Calculated properties

r2SCAN run on Ni34Zn12N11 [P4/mmm] finished: volume = 10.7 Å³ per atom
r2SCAN run on GaNi16Si31 [R3m] finished: volume = 13.2 Å³ per atom
r2SCAN run on proustite (Ag3AsS3) finished: volume = 21.7 Å³ per atom [experiment: volume 21.03 Å³/atom (300 K, diffraction)]
r2SCAN run on Zr6TaAlC8 [Fm-3m] finished: volume = 12.5 Å³ per atom
r2SCAN+rVV10 run on HgMg34Se36Zn [P-3m1] finished: volume = 20.4 Å³ per atom
SCAN run on Ag3TaTe4 [P-43m] finished: volume = 32.0 Å³ per atom
r2SCAN run on Fe2Ni3 [C2/m] finished: volume = 11.0 Å³ per atom
r2SCAN+U+rVV10 run on N2O7Ti [I212121] finished: volume = 12.5 Å³ per atom
r2SCAN+D4 run on GaAl2Te3 [Cmc21] finished: volume = 31.7 Å³ per atom
r2SCAN run on Ge3Nd2O9 [P-1] finished: volume = 12.1 Å³ per atom
r2SCAN run on Cs4Ge10La7Se14Th5 [P3m1] finished: volume = 30.9 Å³ per atom
r2SCAN run on Al2As3CdCs [Ama2] finished: volume = 26.9 Å³ per atom